CaBiO2I (I4mm, no. 107) was studied in AM05, where its computed smallest direct gap equals 2.275 eV. BrCl (Cmcm) (+0.5% biaxial strain in the (100) plane) was studied in HSE06+BSE, where its binding energy of the lowest direct exciton equals 1.637 eV and its energy of the lowest bright exciton equals 2.640 eV. Within MACE-MPA-0 (machine-learned potential), the dysprosium manganese silicide DyMn2Si2 (I4/mmm, no. 139) is found to have a formation energy of -0.67 eV/atom. Hf2CS (R-3m, no. 166) (same cell size and shape as Hf2CSe) was studied in PBEsol+SOC, where its density of states within about 0.2 eV of the Fermi level equals 0.337 states/eV per atom and its mean Fermi velocity equals 3.602 10⁵ m/s. Within TPSS, the titanium zinc aluminum silicide Ti3ZnAl3Si2 (P-62m, no. 189) (same cell size and shape as Sc3ZnAl3Si2) is found to have a magnetic moment of 0.09 μB/atom. the lanthanum copper gold germanide LaCuAuGe2 (F222, no. 22) was studied in HSE06 hybrid DFT, where its volume equals 19.6 Å³/atom. 1T-TiTe2 (P-3m1, no. 164) (uniaxial strain ε = +1% along [1-100]) was studied in GW (G0W0@PBEsol), where its computed band gap equals 0.00 eV. In experiments on unstrained TiTe2 (P-3m1), the band gap is 0 eV (metallic, no gap). Within HSE06 hybrid DFT, TaSi5Mo2Ru4 (I4/mmm, no. 139) is found to have a density of states within about 0.4 eV of the Fermi level of 0.370 states/eV per atom.